When CsGeI3 (R3m) is measured, the band gap is 1.6 eV. With r2SCANh, we obtain for CsGeI₃ in R3m a theoretical VBM–CBM gap of 1.53 eV.
As measured, HfRh (Pm-3m) has a volume of 16.80 Å³/atom (diffraction). With r2SCAN+D4, we obtain for HfRh in Pm-3m a volume per atom of 17.1 Å3/atom.
Calculations on K2ReH9 in P-62m (on the r2SCAN structure) with r2SCAN0 yield a theoretical VBM–CBM gap of 7.41 eV.
Calculations on Fe2BP3O12 in P63/m with revPBE+D3 (remark: D3 may have made this false) yield a theoretical VBM–CBM gap of 1.41 eV.
Experimentally, PbBiO2Cl (Cmcm) has an optical gap of 2.45 eV (at an unstated temperature, by diffuse reflectance, on a powder). Calculations on perite PbBiO₂Cl with r2SCANh yield a theoretical direct gap Eg^dir of 3.21 eV.
Calculations on CsSCN in Pnma with optB88-vdW yield an orientation-averaged shear modulus G of 5.66 GPa, a Young's modulus of a randomly oriented polycrystal of 15.2 GPa, an isotropic Poisson's ratio of 0.344, a c11 of 21.5 GPa, a c12 of 8.4 GPa and a c13 of 17.9 GPa.
In experiments on Zr3N4 (I-43d), a = 6.74 Å (powder). With PBE0, we obtain for cubic Zr₃N₄ an a-axis length of 6.742 Å.
Experiment gives La2O3 (P-3m1) a formation enthalpy of -3.7249 eV/atom. With revPBE+D3, we obtain for cubic La2O3 in Ia-3 a ΔHf of -3.40 eV atom⁻¹.
With r2SCANh, we obtain for delafossite CuInO2 in R-3m a theoretical VBM–CBM gap of 1.48 eV.
Calculations on Cs2HgCl4 in Pnma with HSE06 hybrid DFT yield a theoretical direct gap Eg^dir of 4.43 eV.
With RPBE, we obtain for helvine (Be₃Mn₄Si₃O₁₂S) a theoretical direct gap Eg^dir of 2.82 eV.
With r2SCAN0, we obtain for ZnSO4·7H2O in P212121 an a-axis length of 6.706 Å, a lattice parameter b of 11.799 Å and a c of 11.956 Å.
Calculations on YAlO3 in Pnma with r2SCAN+D4 yield a c33 of 395 GPa, a c44 of 149 GPa and a c66 of 173 GPa.
Calculations on Ba₂V₂Te₂O₁₁ in P2₁/m with DFT (PBE) yield an a-axis length of 7.658 Å, a lattice parameter b of 7.771 Å, a c of 9.750 Å and a beta of 93.98 deg.
Experimentally, Nd3Ni13B2 (P6/mmm) has a = 5.026, c = 10.959 Å (298 K). With vdW-DF3-opt2, we obtain for the neodymium nickel boride Nd₃Ni₁₃B₂ in P6/mmm an a-axis length of 4.993 Å and a c of 10.874 Å.
When CeAl2 (Fd-3m) is measured, the ordered moment is 0.89 μB (for Ce, maximum value in modulated-moment structure). Calculations on the Ce-Al compound CeAl₂ in Fd3̄m with AM05 yield a local spin moment on Ce of 0.63 μB.